We ran r2SCAN+rVV10 on CuSn2Sb3 (space group P-3m1) and found that its volumetric mass density is 7.29 g/cm3, its decomposition energy (negative if stable) is 92 meV per atom, its cohesive energy is 3.16 eV atom⁻¹ and its electronic density of states at the Fermi level N(E$_F$) is 0.49 per eV per atom.
We ran r2SCAN on NbRu (space group P4/mmm) and found that its atomic volume is 15.8 Å^3/atom. Experiment gives it a volume of 15.21 Å³/atom (diffraction).
When the (101) surface of ScHf5N5 (space group C2/m) is calculated with LDA, the surface energy σ is 1.95 J/m^2.
We ran r2SCAN on the (1-10) surface of Lu17Al6RuO36 (space group P1) (remark: may be polar) and found that its surface energy σ is 1.55 J/m^2.